vdW-DF2 run on LuSbO4 (I4_1/a, tetragonal) (remark: without LO-TO splitting) finished: highest phonon wavenumber at q = 0 (without LO–TO splitting) = 664 1/cm
DFT (PBEsol) run on LiAg3I4 (I-42m) (remark: without LO-TO splitting) finished: highest phonon wavenumber at q = 0 (without LO–TO splitting) = 279 1/cm
HSE06 hybrid DFT run on Cd4SbAsBr2 (I-4), on the lattice of Cd4SbAsI2 (remark: without LO-TO splitting) finished: highest phonon wavenumber at q = 0 (without LO–TO splitting) = 218 1/cm
r2SCAN meta-GGA run on tetragonal SrCuO2, -0.8% (001) biaxial strain (remark: without LO-TO splitting) finished: highest phonon wavenumber at q = 0 (without LO–TO splitting) = 545 1/cm [experimental value: unstrained SrCuO2 (Cmcm): highest zone-centre phonon = 580 cm⁻¹ (single crystal, polarized far-infrared reflectivity fit)]
MACE-MPA-0+D3(BJ) (machine-learned potential) run on Cu2YGaSe4 (I-42m, tetragonal), lattice parameters set to Cu2InGaSe4 values (remark: without LO-TO splitting) finished: highest phonon wavenumber at q = 0 (without LO–TO splitting) = 254 1/cm
PET-OMat-S (machine-learned potential) run on BaSr2Cd (I4/mmm) (remark: without LO-TO splitting) finished: highest phonon wavenumber at q = 0 (without LO–TO splitting) = 94 1/cm
r2SCAN meta-GGA run on perovskite KZnF3 (Pm-3m, cubic), 5 GPa (remark: without LO-TO splitting) finished: highest phonon wavenumber at q = 0 (without LO–TO splitting) = 484 1/cm [experimental value: KZnF3 (Pm-3m) at ambient pressure: highest zone-centre phonon = 408.1 cm⁻¹ (single crystal, infrared reflectivity at room temperature)]
HSE06+D3(BJ) run on GaS (C2/m) (remark: without LO-TO splitting) finished: highest phonon wavenumber at q = 0 (without LO–TO splitting) = 387 1/cm [experimental value: GaS (β, P63/mmc): highest zone-centre phonon = 359.9 cm⁻¹ (298 K, A1g mode, Raman)]
r2SCAN meta-GGA run on Ni2CuAl3 (P-3m1, trigonal) (remark: without LO-TO splitting) finished: highest phonon wavenumber at q = 0 (without LO–TO splitting) = 345 1/cm
PET-MAD-S 1.6 (machine-learned potential) run on Pb2SnGeAs4 (I-4, tetragonal) (remark: without LO-TO splitting) finished: highest phonon wavenumber at q = 0 (without LO–TO splitting) = 252 1/cm
HSE06 hybrid DFT run on B2 KH, (001) plane strained biaxially by +2.4%, remaining dimensions unchanged (remark: without LO-TO splitting) finished: highest phonon wavenumber at q = 0 (without LO–TO splitting) = 356 1/cm
r2SCAN+D3(BJ) run on Au4H4SeS3 (Cm, monoclinic), -2.4% (100) biaxial strain (remark: without LO-TO splitting) finished: highest phonon wavenumber at q = 0 (without LO–TO splitting) = 2527 1/cm
DFT-LDA run on HfRuAl2 (F-43m) (remark: without LO-TO splitting) finished: highest phonon wavenumber at q = 0 (without LO–TO splitting) = 342 1/cm
PET-OMat-S (machine-learned potential) run on CdHgBi2As2 (Pm, monoclinic) (remark: without LO-TO splitting) finished: highest phonon wavenumber at q = 0 (without LO–TO splitting) = 160 1/cm
r2SCAN meta-GGA run on BaNiZnBr6 (P312, trigonal) (remark: without LO-TO splitting) finished: highest phonon wavenumber at q = 0 (without LO–TO splitting) = 184 1/cm
AM05 run on L12 Pt3In (Pm-3m, cubic) (remark: without LO-TO splitting) finished: highest phonon wavenumber at q = 0 (without LO–TO splitting) = 189 1/cm